- Bi<sub>3</sub>Sb<sub>3</sub>Se<sub>2</sub>STe<sub>6</sub>, two-dimensional crystal, uniaxially strained in-plane by +3%, normal to a shortest lattice vector: PET-OMAD-S (machine-learned potential) total energy per atom referenced to zero strain 3.093 meV/atom, uniaxial stress (tension positive) 1.075 N/m
- HfGeO<sub>4</sub> (#7): SevenNet-l3i5 (machine-learned potential) K<sub>0</sub> 197 GPa [experimental value: HfGeO4 (I41/a): bulk modulus = 242 GPa (high-pressure angle-dispersive powder X-ray diffraction)]